| Crystal | Space group | Case | Functional | Remark | Result | experiment |
|---|---|---|---|---|---|---|
| rhombohedral HgCd4S4Se | R3m | - | LAK | doubtful: it includes the strain energy of another functional's geometry | formation energy from the elements -0.7 eV/atom | - |
| KAuC2 | P42/mmc | +1.2% biaxial strain in the (001) plane | PBEsol | - | volume 25 Å³ per atom | - |
| monoclinic AgCa4As | P2/m | - | rVV10 | - | calculated band gap Eg 0.0 eV | - |
| monoclinic InTl3K2I6 | C2 | - | r2SCAN | without LO-TO splitting | highest-frequency Γ mode without LO–TO splitting 112 cm^-1 | - |
| triclinic VCsOBrCl3 | P1 | +2% biaxial strain in the (100) plane | r2SCAN | - | volume 30 Å³ per atom | - |
| trigonal diindium selenide | P-3m1 | - | rSCAN | - | volume 28 Å³ per atom | - |
| tetragonal Ga3CuAs2Se2 | P-4m2 | at 1.5 GPa | SCAN0 | - | calculated band gap Eg 2.0 eV | - |
| LaInSe3 | Pnma | - | DD-RSH-CAM | - | calculated lowest direct band-gap energy E_dir 1.806 eV | - |
| tetragonal rhenium nitride tetrachloride | I4 | at 6 GPa | HSE06 | - | calculated band gap Eg 1.6 eV | - |
| cubic Cu4AgZr | F-43m | - | r2SCAN | - | density of states within about 0.2 eV of the Fermi energy 0.523 states/eV per atom | - |
| tetragonal Co3V2 | I4/mmm | - | PET-OMat-S (machine-learned potential) | - | K0 192 GPa | - |
| face-centered cubic palladium | - | -0.8% biaxial strain in the (110) plane | GFN1-xTB (tight binding) | - | E_strained − E_unstrained 0.257 meV per atom; mean in-plane stress (negative in compression) -0.671 GPa | - |
| LuTaO4 | C2/m | - | r2SCAN | - | formation energy from the elements -3.5 eV/atom | - |
| ferroelectric lithium metatantalate | R3c | +3% biaxial strain in the (0001) plane | PBEsol | - | E_strained − E_unstrained 12.07 meV per atom; mean in-plane stress (negative in compression) 6.213 GPa | - |
| trigonal AlGaCu2O4 | P-3m1 | at 12 GPa | PBEsol+U+D3 | - | calculated band gap Eg 1.8 eV | CuAl0.5Ga0.5O2 (alloy, R-3m) at ambient pressure: band gap = 2.84 eV (optical absorption) |
| rhombohedral sodium indate | R3m | - | PBEsol | - | volume 13 Å³ per atom | - |
| hexagonal AgCs3O | P63/mmc | - | SevenNet-0+D3(BJ) (machine-learned potential) | - | K0 16 GPa | - |
| tetragonal BiPb2Sr | P4/mmm | -0.8% biaxial strain in the (110) plane | r2SCAN | - | volume 32 Å³ per atom | - |
| triclinic AlTlZnSe3Te | P1 | -0.5% biaxial strain in the (001) plane | PET-MAD-S 1.6 (machine-learned potential) | - | E_strained − E_unstrained 0.281 meV per atom; mean in-plane stress (negative in compression) -0.316 GPa | - |
| tetragonal Al2Ga2InAs5 | I-4m2 | -3% uniaxial strain along [110] | HSE06 | - | lattice parameter a 4.034 Å; c lattice constant 29.19 Å; theoretical density 4.777 g/cm^3; mean NN distance 2.475 Å; min. Ga–1NN distance 2.458 Å; maximum distance from Ga to its first-shell neighbors 2.469 Å | - |
| hexagonal Ga3CuPd2Mg3 | P-62m | - | PBEsol | - | calculated band gap Eg 0.0 eV | - |
| tetragonal BiAgFr2Br2Cl4 | I4/mmm | - | r²SCAN+D4 | without LO-TO splitting | highest-frequency Γ mode without LO–TO splitting 254 cm^-1 | - |
| orthorhombic ZnBa2O3 | Immm | - | PBEsol | without LO-TO splitting | highest-frequency Γ mode without LO–TO splitting 452 cm^-1 | - |
| Ti2Co2Cu | Immm | - | PET-OMat-S (machine-learned potential) | - | Voigt–Reuss–Hill shear modulus 40.17 GPa; VRH Young's modulus 110.9 GPa; VRH Poisson's ratio 0.380; aggregate compressional wave velocity VP 5.503 km/s; polycrystalline shear wave velocity 2.417 km/s; elastic Debye temperature θD 342.2 K | - |
| trigonal PtSnS4 | P-3m1 | - | OFR2 | - | hole eff. mass (directional harmonic avg.) 1.192 m_e | - |
| tetragonal Al3SrSi | I4mm | - | HISS | - | lowest optical phonon frequency at Γ (imaginary shown as negative) 121.5 cm^-1 | - |
| HfZrSe2Te2 | P-3m1 | +1% biaxial strain in the (0001) plane, other dimensions held | HSE12 | - | calculated band gap Eg 0.0 eV | - |
| cubic calcium metagermanate perovskite | - | - | r2SCAN | - | theoretical density 5.131 g/cm^3; mean NN distance 2.021 Å; lattice parameter a 3.733 Å; mean Ge-site bond distance (CN = 6) 1.866 Å | CaGeO3 (perovskite, Pnma): density = 5.17 g/cm³ |
| tetragonal LiAu3La4 | P4/mmm | - | r2SCAN | - | density of states within about 0.2 eV of the Fermi energy 0.841 states/eV per atom; Voigt–Reuss–Hill shear modulus 17.12 GPa; VRH Young's modulus 45.67 GPa; elastic modulus C11 74.12 GPa; elastic modulus C12 38.27 GPa; elastic modulus C13 34.40 GPa | - |
| Ag2CuSbS4 | I-42m | - | PET-OMAD-S (machine-learned potential) | without LO-TO splitting | highest-frequency Γ mode without LO–TO splitting 309 cm^-1 | - |
| tetragonal Al2PBi | I-42d | - | PBEsol on HSE06 bands+SOC | doubtful | basal-plane hole mobility at 300 K 208.9 cm² V⁻¹ s⁻¹; 300 K mobility of holes averaged over directions perpendicular to the stress 208.9 cm² V⁻¹ s⁻¹ | - |
| tetragonal Au2Zr3Hf | P4mm | - | PBEsol | without LO-TO splitting | highest-frequency Γ mode without LO–TO splitting 208 cm^-1 | - |